LiScSi2O6 (C2/c) was studied in HSE06, where its volume equals 11.1 A^3/atom. Measurements on LiScSi2O6 (C2/c) find a volume of 11.02 Å³/atom (diffraction). Ba3PbCl4F4 (P4mm) was studied in rev-vdW-DF2, where its volume equals 22.4 A^3/atom. tetragonal ordered Ag$_2$Te$_{0.5}$S$_{2.5}$ (I4/m) was studied in r2SCAN+rVV10, where its volume equals 19.1 A^3/atom. rhombohedral In$_3$CrF$_6$ (R$\bar{3}$) was studied in r2SCAN, where its volume equals 16.4 A^3/atom. TiAl2 (Cmmm) was studied in r2SCAN, where its volume equals 15.7 A^3/atom. Experimentally, it has a volume of 16.09 Å³/atom (diffraction). Within HSE06, tetragonal Zn$_5$In$_2$Te$_8$ (I$\bar{4}$m2) is found to have a volume of 31.4 A^3/atom. Cs2Te (Pnma) was studied in HSEsol, where its volume equals 50.7 A^3/atom. Within r2SCAN, tetragonal Zr$_4$Os (I4/m) is found to have a volume of 20.9 A^3/atom.